C15H16O2S2 (P-1) by DFT-HSE06 => calculated smallest direct gap 4.19 eV, calculated SOC-corrected band gap 4.13 eV
KCuZrTeS$_{2}$ (#63) by DFT-HSE06 => calculated smallest direct gap 0.34 eV, calculated SOC-corrected band gap 0.30 eV, calculated min. direct gap (incl. SOC) 0.30 eV
KAlGe$_{3}$O$_{8}$ (#8) by DFT-r2SCAN => calculated smallest direct gap 3.96 eV
CsRb$_{2}$K$_{2}$P$_{4}$ (#12) by DFT-HSE06 => calculated smallest direct gap 0.93 eV
LiMnV(PO$_{4}$)$_{2}$F$_{2}$ (#1) by DFT-HSE06 => calculated smallest direct gap 3.11 eV
HgInIBr$_{4}$ (#12) by r2SCAN+rVV10 => calculated smallest direct gap 2.03 eV, calculated SOC-corrected band gap 1.92 eV
LiSrSeCl (R-3m) by DFT-HSE06 => calculated smallest direct gap 4.54 eV, calculated SOC-corrected band gap 4.28 eV, calculated min. direct gap (incl. SOC) 4.41 eV
CsErP$_{4}$O$_{12}$ (#14) by DFT-HSE06 (remark: 4f levels left out) => calculated smallest direct gap 7.67 eV
Ac$_{2}$Ti$_{2}$O$_{5}$S$_{2}$ (#139) by DFT-HSE06 => calculated smallest direct gap 2.01 eV, calculated SOC-corrected band gap 1.81 eV, calculated min. direct gap (incl. SOC) 1.81 eV
C$_{11}$H$_{12}$ClFN$_{2}$O$_{2}$ (#2) by DFT-HSE06 => calculated smallest direct gap 3.92 eV, calculated SOC-corrected band gap 3.89 eV
FePS3 (C2/m) by DFT-HSE06 => calculated smallest direct gap 2.77 eV
TlAgGeSe3 (P21/m) by r2SCAN+rVV10 => calculated smallest direct gap 0.41 eV, calculated SOC-corrected band gap 0.42 eV
Tl$_{2}$NpGeS$_{4}$ (#10) by DFT-HSE06 => calculated smallest direct gap 1.48 eV
Sr4AsI5 (C2/m) by r2SCAN+rVV10 => calculated smallest direct gap 2.21 eV, calculated SOC-corrected band gap 2.15 eV
TlPbSCl (P3m1) by DFT-HSE06 => calculated smallest direct gap 1.65 eV, calculated SOC-corrected band gap 1.23 eV, calculated min. direct gap (incl. SOC) 1.35 eV
SrAgBr$_{2}$Cl (#11) by DFT-HSE06 => calculated smallest direct gap 3.55 eV, calculated SOC-corrected band gap 3.53 eV
Mn$_{2}$Fe(CN)$_{6}$ (#162) by DFT-HSE06 => calculated smallest direct gap 4.93 eV
BaS$_{3}$ (#18) by GW (G0W0 from r2SCAN) => calculated smallest direct gap 2.54 eV, quasiparticle renormalization factor Z at the VBM 0.75, quasiparticle weight at the conduction band minimum 0.78, calculated SOC-corrected band gap 2.45 eV, calculated min. direct gap (incl. SOC) 2.54 eV [experimental value: BaS3 (P-421m): optical gap 2.6 eV (give or take 0.1, at room temperature, from a Tauc plot of transmittance, on a polycrystalline film), band gap 2.51 eV (nanostructure, diffuse reflectance)]
monoclinic Lu$_{2}$O$_{3}$ by DFT-HSE06 => calculated smallest direct gap 5.74 eV, calculated SOC-corrected band gap 5.69 eV, calculated min. direct gap (incl. SOC) 5.71 eV [experimental value: Lu2O3 (cubic, Ia-3): band gap 5.8 eV]
C$_{14}$H$_{10}$F$_{6}$N$_{6}$ (#15) by DFT-HSE06 => calculated smallest direct gap 4.20 eV, calculated SOC-corrected band gap 4.20 eV
RaFe$_{2}$CmO$_{5}$ (#123) by DFT-HSE06 => calculated smallest direct gap 0.27 eV
CaHAt (P4/nmm) by r2SCAN+rVV10 => calculated smallest direct gap 3.71 eV, calculated SOC-corrected band gap 2.44 eV, calculated min. direct gap (incl. SOC) 3.00 eV
C$_{17}$H$_{17}$NO$_{3}$ (#11) by DFT-HSE06 => calculated smallest direct gap 2.90 eV, calculated SOC-corrected band gap 2.90 eV
TlGeS$_{2}$ (#62) by r2SCAN+rVV10 => calculated smallest direct gap 1.83 eV, calculated SOC-corrected band gap 1.64 eV